[DFT (PBE)] B1 lithium chloride: formation energy = -1.85 eV/atom [experiment: formation enthalpy = -96 kcal/mol (NaCl structure, 298 K)]
[vdW-DF-cx] ordered Hf0.5Ti0.5Si in No. 31, (1 0 0)-oriented surface, slab thickness = 5.5 Å (remark: doubtful: it includes the strain energy of another functional's geometry): surface energy = 2.26 J/m2
[DFT (PBE)] orthorhombic LaGaO3 in Pnma, (100) surface, 5.5 Å film: electron affinity = 2.54 eV
[vdW-DF-C09] IrCoCu2Al4 in No. 35, Fe substitutional on Co (Fe_Co), 1 out of 4 (remark: doubtful: it includes the strain energy of another functional's geometry): substitution energy = 0.35 eV
[MACE-MPA-0 (machine-learned potential)] Sc5AlN6 in No. 10, O substitutional on N (O_N) (site 3 of 4), 1 out of 12: substitution energy = -3.32 eV
[PBE+D3(BJ)] ordered NbWS0.5Se3.5 in No. 156, neutral Se vacancy (V_Se) (site 4 of 7), 48-atom host supercell, chemical potentials taken from the elemental phases: formation energy = 2.51 eV
[vdW-DF] lanthanum ditelluride (LaTe2) in No. 28, (1 0 0)-oriented surface, slab thickness = 15.8 Å: work function = 4.28 eV
[MACE-MPA-0 (machine-learned potential)] Mo3TlTe3 in No. 176, (0001)-oriented surface, slab thickness = 6.8 Å: surface energy = 0.65 J/m2
[HSEsol] ordered Mo0.75W0.25S2, free-standing 2D crystal: ionization potential = 6.34 eV
[revPBE] Rh2Sn in No. 62, (0 1 0)-oriented surface, slab thickness = 8.4 Å: work function = 4.23 eV
[r2SCAN meta-GGA] TiTaW2 in P-3m1, Hf substituting for Ti (next to 6 Ta and 8 W), 16.7% Hf: lattice constant a = 4.549 Å, lattice constant c = 11.16 Å, mean distance from the doped site to its 14 nearest neighbours = 3.009 Å, change in volume per atom = 1.091 %
[DFT (PBEsol)] TiMoN2 in No. 187, W substitutional on Ti (W_Ti), 1 out of 9: density of states within about 0.4 eV of the Fermi level = 0.473 states/eV per atom
[DFT-LDA] LiBC5, (010) thin film, t_film ≈ 12 Å, surface ∥ parent {10-10}_hex: ionization potential = 5.46 eV
[HSE06@PBE] ordered Ge0.5Si0.5O2 in No. 4, (0 0 1)-oriented surface, slab thickness = 7.0 Å: calculated band gap = 4.88 eV
[PET-MAD-S 1.6+D3(BJ) (machine-learned potential)] ordered In0.5Ga0.5Se in No. 186: formation energy = -0.65 eV/atom
[PBE+D3] CdInGaSe4 in No. 82: hole mass (harmonic mean over directions) = 0.297 m_e
[DFT (PBEsol)] HfZrN2 in P4/mmm: volume = 11.6 Å³/atom
[r2SCAN meta-GGA] Mn3Cu3Sn2 in Amm2: density of states within about 0.4 eV of the Fermi level = 0.559 states/eV per atom, spin polarisation near the Fermi level = -37.76 %, largest spin moment on one atom = 3.584 μB
[optB88-vdW] hafnium dioxide (HfO2), (100) thin film, ~7 Å thick: calculated smallest direct gap = 3.804 eV
[DFT (PBE)] ScInO3 in R3c: hole mass (harmonic mean over directions) = 1.821 m_e
[r2SCAN meta-GGA] Ge3CSi4O16 in C2: formation energy = -2.26 eV/atom
[DFT (PBEsol)] rock-salt barium monoxide, (0 0 1)-oriented surface, slab thickness = 16.8 Å: electron affinity = 1.19 eV [experiment: BaO (Fm-3m): electron affinity = 1 eV (single crystal, approximate value, optical)]
[DFT (PBE)] tetradymite-type Bi2Se2Te, free-standing 2D crystal, 3 monolayers: calculated smallest direct gap = 0.644 eV [experiment: bulk Bi2Se2Te (alloy, R-3m): band gap = 0.25 eV (ARPES at 10-80 K)]
[PET-OMat-S (machine-learned potential)] NiGaS2Br2 in No. 25, neutral Ni vacancy (V_Ni), 24-atom host supercell, chemical potentials taken from the elemental phases (remark: doubtful: it includes the strain energy of another functional's geometry): formation energy = 2.19 eV